Volume, by material and method

PuOCl (P4/nmm). Calculations give 18.5 Å³/atom with r²SCAN+U, 18.38 Å³/atom with r2SCAN, 18.26 Å³/atom with SevenNet-0 (machine-learned potential), 17.17 Å³/atom with PBEsol and 18.23 Å³/atom with MACE-MPA-0 (machine-learned potential). Experiment gives 18.22 Å³/atom (diffraction).

SrFCl (P4/nmm). Calculations give 18.39 Å³/atom with LDA, 20.38 Å³/atom with PBE, 20.25 Å³/atom with revPBE+D3(BJ) and 20.44 Å³/atom with SevenNet-l3i5 (machine-learned potential). In the lab it is 19.74 Å³/atom (diffraction).

UCo3B2 (P6/mmm). Calculations give 10.74 Å³/atom with PBE and 10.65 Å³/atom with r2SCAN. In the lab it is 10.89 Å³/atom (diffraction).

C10H2Cl2O2S2 (P21/c). Calculations give 13.81 Å³/atom with PET-OMat-S+D3(BJ) (machine-learned potential), 13.76 Å³/atom with rVV10 and 13.92 Å³/atom with r²SCAN+D3(BJ). Measurements give 14.55 Å³/atom (100 K, diffraction).